SbAl$_{2}$PAs$_{2}$ (Cm, no. 8)
functional: PBE+D3
volume: 25.5 Å³ per atom

Ca$_{6}$N$_{2}$PAs (P4/mmm, no. 123)
functional: DFT-PBE
computed smallest direct gap: 0.722 eV

HgZnSe$_{2}$ (P3m1, no. 156)
functional: MACE-MPA-0+D3(BJ) (machine-learned potential)
shear modulus (Hill average): 14.62 GPa
Young's modulus (Hill average): 40.15 GPa
elastic constant C11: 69.53 GPa
elastic constant C12: 44.19 GPa
elastic constant C13: 37.37 GPa
elastic constant C33: 102.7 GPa

Sn4SeTe3 (C2/m), on the lattice of Ge4SeTe3
functional: DFT-r2SCAN
mean distance to the nearest neighbour: 2.893 Å
mean distance from the Sn site to its 6 nearest neighbours: 2.945 Å

YScGa$_{2}$N$_{4}$ (R$\bar{3}$m, no. 166)
functional: DFT (LDA)
volume: 10.8 Å³ per atom

C2GeSi (C2/m), at 6 GPa
functional: PBE+D3
volume: 10.8 Å³ per atom

Ga$_{2}$Al$_{2}$P$_{3}$As (Amm2, no. 38), [001], [010] shear strain component = +3.6%
functional: GW (G0W0 from PBE)
computed smallest direct gap: 1.983 eV

rock-salt LiCl (Fm-3m)
functional: DFT (LDA)
volume: 15.4 Å³ per atom
measured: volume 17.00 Å³/atom (diffraction)

ScCu$_{2}$ (I4/mmm, no. 139), (001) plane strained biaxially by +1.6%, remaining dimensions unchanged
functional: PET-MAD-S 1.6 (machine-learned potential)
energy relative to the unstrained cell: 4.791 meV/atom
mean in-plane stress, positive in tension: 3.109 GPa

Ta$_{2}$O$_{5}$ (Cmmm, no. 65)
functional: optB88-vdW
volume: 14.0 Å³ per atom
measured: Ta2O5 (Pmmm): volume 12.73 Å³/atom (diffraction)

Ge$_{4}$AlInN$_{2}$ (P$\bar{6}$m2, no. 187)
functional: DFT-r2SCAN
energy of formation: 0.32 eV per atom

zinc-blende InP (F-43m), +2% biaxial strain in the (001) plane, other dimensions held
functional: PBE+D4
hole mass (harmonic mean over directions): 0.081 m_e
energy relative to the unstrained cell: 8.736 meV/atom
mean in-plane stress, positive in tension: 2.633 GPa
measured: unstrained InP (F-43m): hole mass 0.4 m_e (298 K)

Pb$_{2}$HfTiO$_{6}$ (P4/mmm, no. 123)
functional: revPBE
computed band gap: 1.70 eV

BaCaTi$_{2}$O$_{6}$ (Pmm2, no. 25)
functional: DFT-r2SCAN
longest distance from O to its first shell of neighbours: 2.015 Å

H (P6$_{3}$/mmc, no. 194)
functional: GW (G0W0 from PBE)
computed band gap: 14.52 eV
measured: H2 (solid, P63/mmc): optical gap 10.9 eV (electronic excitation threshold at zero pressure)

NaLiTaNbO$_{6}$ (C2, no. 5), biaxially strained by -1% in the (100) plane
functional: HSE06@PBE
computed band gap: 5.85 eV

Sc$_{2}$GaAlSe$_{6}$ (R3, no. 146)
functional: DFT-PBEsol
elastic constant C13: 28.94 GPa
elastic constant C33: 81.82 GPa
elastic constant C44: 28.47 GPa
Poisson's ratio (Hill average): 0.260
longitudinal speed of sound in a polycrystal: 4.378 km/s
transverse speed of sound in a polycrystal: 2.495 km/s

InAuSb$_{2}$ (P3m1, no. 156)
functional: MACE-MPA-0 (machine-learned potential)
elastic constant C44: 5.64 GPa

bcc Mg
functional: rSCAN
density of states within about 0.2 eV of the Fermi level: 0.394 states/eV per atom

LiNbO3-type ZnTiO3 (R3c)
functional: DFT-PBE
remark: doubtful: it includes the strain energy of another functional's geometry
energy relative to the C2/m structure: -46.93 meV/atom

NbP (P-6m2)
functional: PET-MAD-S 1.6 (machine-learned potential)
volume: 16.0 Å³ per atom

Ga$_{2}$O$_{3}$ (R3m, no. 160)
functional: PET-OMat-S+D3(BJ) (machine-learned potential)
lowest optical phonon at the zone centre (negative if imaginary): 123.6 cm⁻¹

Se (Pbam)
functional: r2SCAN+rVV10
density of states within about 0.2 eV of the Fermi level: 0.468 states/eV per atom

BaCd$_{2}$P$_{2}$ (P$\bar{3}$m1, no. 164), biaxially strained by -2.4% in the (0001) plane
functional: DFT-PBE
energy relative to the unstrained cell: 11.12 meV/atom
mean in-plane stress, positive in tension: -2.937 GPa

Hf$_{3}$Zr$_{2}$S$_{3}$Se$_{7}$ (P3m1, no. 156), biaxially strained by +1.5% in the (0001) plane
functional: rVV10
computed smallest direct gap: 1.004 eV

GeSi$_{2}$O$_{6}$ (C2, no. 5), biaxially strained by +1% in the (001) plane
functional: DFT-r2SCAN
volume: 13.2 Å³ per atom

AlN
functional: HSE06+D3(BJ)-ATM
computed band gap: 5.39 eV
measured: band gap 6.0 eV (hexagonal)

beta-LiGaO$_{2}$, biaxially strained by -1% in the (010) plane
functional: PET-OMat-S (machine-learned potential)
volume: 11.0 Å³ per atom
measured: unstrained LiGaO2 (Pna21): volume 10.75 Å³/atom (diffraction)

CsCl-type RuSi (Pm$\bar{3}$m, no. 221)
functional: SevenNet-l3i5 (machine-learned potential)
volume: 12.7 Å³ per atom

PbGe (P6$_{3}$/mmc, no. 194), pressurized to 4.5 GPa
functional: DFT-PBE
density of states at the Fermi level: 0.527 states/eV per atom

CsCuO$_{2}$ (Cmcm, no. 63), biaxially strained by +1.5% in the (001) plane
functional: DFT-PBEsol
lattice constant a: 5.339 Å
lattice constant b: 12.17 Å
lattice constant c: 5.433 Å
density: 4.300 g/cm³
mean distance to the nearest neighbour: 2.107 Å
shortest distance from O to its first shell of neighbours: 1.827 Å
measured: CsCuO2 (Cmcm): a = 5.22, b = 12.19, c = 5.43 Å (diffraction, on the paper's own axes)

InAlN$_{2}$ (P4/mmm, no. 123)
functional: PET-OMat-S (machine-learned potential)
volume: 11.0 Å³ per atom